Simulation summary

1. N2SeTh2 (space group P-3m1): DFT-PBEsol low-frequency dielectric constant 21.4
2. Ba2NbO6Sn (space group Fm-3m): DFT (LDA) calculated VBM–CBM gap 0.00 eV
3. CuAl2AsS2 (space group I-4m2), on the lattice of CuAl2AsSe2: evGW0@r²SCAN calculated VBM–CBM gap 1.46 eV
4. 2H-SiC (space group P63mc), +2.4% shear strain between [11-20] and [1-100]: PET-OMAD-S (machine-learned potential) softest optical mode frequency at q = 0 (negative if unstable) 256.6 cm-1
5. TiZn2Al (space group P4/mmm): HISS+SOC mean atomic volume 14.8 A^3/atom
6. BiKO6Ti2 (space group Pmm2): TASK calculated VBM–CBM gap 3.72 eV [expt.: K0.5Bi0.5TiO3 (alloy, P4mm): optical gap = 3.01 eV (ceramic, direct-gap Tauc plot, UV-visible Tauc plot)]
7. Cd2HgS4Zn (space group R3m): DFT-PBEsol (remark: doubtful) average high-frequency dielectric constant 7.547, mean κ_lat (T = 300 K) 2.526 W m⁻¹ K⁻¹, basal-plane (⊥ c) lattice thermal conductivity at T = 300 K 3.102 W m⁻¹ K⁻¹, κL along the c axis at 300 K 1.376 W m⁻¹ K⁻¹, average lattice thermal conductivity of the isotopically pure crystal at 300 K 2.579 W m⁻¹ K⁻¹, n_avg (long-wavelength limit, mean over directions) 2.747
8. AgPbP (space group R3m): DFT-r2SCAN mean atomic volume 29.5 A^3/atom
9. BGa3NP3 (space group Amm2): PET-OMAD-S (machine-learned potential) softest optical mode frequency at q = 0 (negative if unstable) 98.75 cm-1
10. Mg2Sc2Ag3 (space group R-3m), on the lattice of Mg2Sc2Pt3: DFT-PBEsol room-temperature resistivity 28.2 μΩ·cm
11. La3Tl2Ga (space group P-3m1): PBEsol+D3(BJ) calculated VBM–CBM gap 0.00 eV
12. L12 MnNi3, ε_[001] = -2%, uniaxial: DFT-HSE06 total magnetic moment per atom 1.47 μ_B/atom [expt.: unstrained MnNi3 (Pm-3m): saturation moment per atom = 1.015 μB (ordered, annealed 3 weeks at 470 C, extrapolated to infinite field and 0 K, specific magnetization)]
13. HfN6NbTi4 (space group P4/mmm): DFT-HSE06 density of states within about 0.4 eV of the Fermi energy 0.339 states/eV per atom
14. lanthanum scandate (space group P-6m2): DFT-HSE06 mean atomic volume 18.5 A^3/atom [expt.: LaScO3 (Pnma): volume = 13.31 Å³/atom (diffraction)]
15. Br3Cl3Rb2V2 (space group Pm): DFT-r2SCAN (remark: not the ground state; doubtful: two programs disagree under PBEsol) mean atomic volume 28.9 A^3/atom
16. CuNiSrZn2 (space group Cmcm): MACE-MPA-0 (machine-learned potential) G_VRH 22.42 GPa, E_Hill 59.43 GPa, νH 0.325, aggregate compressional wave velocity VP 3.803 km s⁻¹, shear sound speed (polycrystalline) 1.936 km s⁻¹, Debye temperature (elastic) 242.4 K